Simulation summary

1. BaAlGeH [P3m1], +0.5% uniaxial strain along [0001]: DFT (PBEsol) (remark: without LO-TO splitting) maximum zone-center phonon frequency (no LO-TO splitting) 1245 cm^-1 [measured: unstrained BaAlGeH (P3m1): highest zone-centre phonon = 1250 cm⁻¹ (powder, infrared and inelastic neutron scattering)]
2. Sc2Te3 [No. 70], at 2 GPa: HSE06 hybrid DFT mean atomic volume 28.7 Å³ per atom [measured: Sc2Te3 (Fddd) at ambient pressure: volume = 29.41 Å³/atom (298 K, diffraction)]
3. Ag2HfSO6 [No. 225]: r²SCANh mean atomic volume 10.3 Å³ per atom
4. Sc4Au3Cu [No. 123]: DFT (PBEsol) formation energy -0.71 eV atom⁻¹
5. Zr5Ru4In [No. 123]: PET-OMat-S (machine-learned potential) formation energy -0.55 eV atom⁻¹
6. CuInBr4 [I-4]: r²SCAN-L (remark: doubtful: it relaxed to a cell whose proportions differ from the given one's by over 8%) mean atomic volume 31.2 Å³ per atom
7. BaMoCl6 [R-3]: HSE06 hybrid DFT largest atomic spin magnetic moment 1.693 μB
8. PbO2 [No. 62], -1.5% biaxial strain parallel to (010): DFT (PBEsol) (remark: doubtful: the average over energy may be far from the value at the Fermi level itself, and can even change the other way) density of states N(E) averaged over approximately E_F ± 0.4 eV 0.542 states/eV per atom